{"compound": "NbOCl3", "space_group": "P42/mnm", "system": "at 1.5 GPa", "method": "rev-vdW-DF2", "atomic volume [Å3/atom]": 21.1, "experimental value": "NbOCl3 (P42/mnm) at ambient pressure: volume = 23.40 Å³/atom (diffraction)"}
{"compound": "NiCuAl", "space_group": "P3m1", "method": "PET-OMat-S (machine-learned potential)", "atomic volume [Å3/atom]": 12.4}
{"compound": "BiSbSeTe2", "system": "two-dimensional crystal, in-plane strain: -1.5%, biaxial", "method": "PBE", "computed lowest direct bandgap [eV]": 1.105}
{"compound": "tetragonal Hg2SSe", "space_group": "P-4m2", "method": "SevenNet-0 (machine-learned potential)", "G_VRH [GPa]": 9.54, "modulus of elasticity (Hill average) [GPa]": 26.70, "elastic stiffness coefficient c11 [GPa]": 63.38, "elastic stiffness coefficient c12 [GPa]": 29.63, "elastic stiffness coefficient c13 [GPa]": 40.22, "elastic stiffness coefficient c33 [GPa]": 53.15}
{"compound": "In4AlP4Bi", "space_group": "Cm", "method": "SevenNet-0 (machine-learned potential)", "atomic volume [Å3/atom]": 27.5}
{"compound": "indium monoselenide", "system": "two-dimensional crystal, in-plane strain: +3%, biaxial", "method": "LDA", "remark": "doubtful", "direction-averaged hole mass m_h (harmonic mean) [m0]": 2.491}
{"compound": "hexagonal HfMn6Sn6", "space_group": "P6/mmm", "system": "ferromagnetic (10-11) sheets with alternating magnetization", "method": "PBE", "D(E) averaged from about 0.4 eV below to about 0.4 eV above E_F [states/eV per atom]": 0.925, "highest spin moment of any atom [Bohr magnetons]": 2.955, "energy difference ΔE with respect to the ferromagnetically initialised state [meV per Mn atom]": 154.3, "experimental value": "HfMn6Sn6 (P6/mmm): ordered moment = 2.18 μB (for Mn, at 2 K, by neutron diffraction)"}
{"compound": "trigonal Sc2AlN3", "space_group": "P-3m1", "system": "P-3m1 ordering, 17% unlike pairs", "method": "PBE0", "remark": "doubtful: it includes the strain energy of another functional's geometry", "energy per atom referenced to the P-3m1-ordered phase with 33% unlike pairs [meV per atom]": 7.032}